We ran r2SCAN+D3(BJ) on V2B3 (space group Cmcm) (+1% biaxial strain in the (001) plane) and found that its atomic volume is 8.2 A^3/atom. In the lab, unstrained V2B3 (Cmcm) shows a volume of 8.41 Å³/atom (diffraction).
We ran r2SCAN+D3(BJ) on In2Ga2Te3Se3 (space group Cm) and found that its atomic volume is 28.8 A^3/atom.
We ran DFT (r2SCAN) on hexagonal titanium ruthenium arsenide TiRuAs (space group P6̄2m) and found that its atomic volume is 14.9 A^3/atom.
When CdTe (cadmium telluride) is calculated with PBEsol+D3(BJ), the atomic volume is 32.9 A^3/atom. Measurements on it find a volume of 34.01 Å³/atom (diffraction).